Simulation summary

Experiment gives Sn3N4 (γ, spinel, Fd-3m) a bulk modulus of 149 GPa (equation of state). β-Sn3N4 was studied in PET-OMat-S+D3(BJ) (machine-learned potential), where its bulk modulus equals 112 GPa.
Within r²SCAN, ZrSi2CGe2 (space group Imm2) is found to have a density of 4.361 g/cm³, a mean distance to the nearest neighbour of 2.110 Å, a lattice constant a of 3.856 Å, a lattice constant b of 11.00 Å, a lattice constant c of 5.471 Å and a mean distance from the Zr site to its 2 nearest neighbours of 2.204 Å.
TiPbCSn (space group Pmm2, #25) was studied in MACE-MPA-0 (machine-learned potential), where its energy of formation equals 0.83 eV/atom.
BaPb (space group Cmcm, #63) was studied in LDA+SOC, where its density of states within about 0.2 eV of the Fermi level equals 0.467 states/eV per atom and its mean Fermi velocity equals 3.449 10⁵ m/s.
Ge2Si (space group P3m1, #156) (+1% axial strain in the [11-20] direction) was studied in r²SCAN, where its mean transverse strain equals -0.171 %.
In the lab, TaP (I41md) shows a highest zone-centre phonon of 411 cm⁻¹ (single crystal, Raman at room temperature). Within GGA-PBE, TaP (space group P-6m2) (remark: without LO-TO splitting) is found to have a top optical phonon of 358 cm-1.
A sheet of Sn3S4Se2 (+1.5% biaxial strain in its plane) was studied in HSE06@PBE, where its calculated smallest direct gap equals 1.837 eV.
wurtzite GaAs (space group P63mc) (+3.6% uniaxial strain along [11-20]) was studied in PET-OMAD-S (machine-learned potential), where its energy relative to the unstrained cell equals 8.213 meV/atom and its uniaxial stress, positive in tension equals 3.183 GPa.
When BaNiS2 (P4/nmm) is measured, the volume is 21.82 Å³/atom (diffraction). BaNiS2 (space group P4/nmm, #129) was studied in PET-MAD-S 1.6 (machine-learned potential), where its volume equals 21.6 Å³/atom.
Within GGA-PBE, a sheet of Mo3S4Te2 (uniaxial strain of -1.6% parallel to the shortest primitive vector) is found to have a calculated smallest direct gap of 1.639 eV.
Within GGA-PBE, ScFe6Ga6 (space group Immm, #71) is found to have a largest spin moment on one atom of 1.940 μB.
Measurements on Cu (Fm-3m) at ambient pressure find a volume of 11.81 Å³/atom (diffraction). Cu (space group Fm-3m, #225) (external pressure of 2.5 GPa) was studied in PBE+D3(BJ), where its volume equals 11.2 Å³/atom.
Within HSE, Sn2SSe3 (space group P3m1) (on the lattice of Pt2SSe3) is found to have a calculated band gap of 0.00 eV.
As2FeGaO6 (space group R3) was studied in GGA-PBEsol, where its energy of formation equals -1.35 eV/atom.
FeCoPt2B4 (space group Pm) was studied in r²SCAN, where its calculated band gap equals 0.00 eV.
InAl7N8 (space group P4/mmm, #123) was studied in GGA-PBEsol, where its density equals 4.817 g/cm³, its mean distance to the nearest neighbour equals 1.996 Å, its lattice constant a equals 2.941 Å, its lattice constant c equals 16.57 Å and its mean distance from the In site to its 6 nearest neighbours equals 2.164 Å.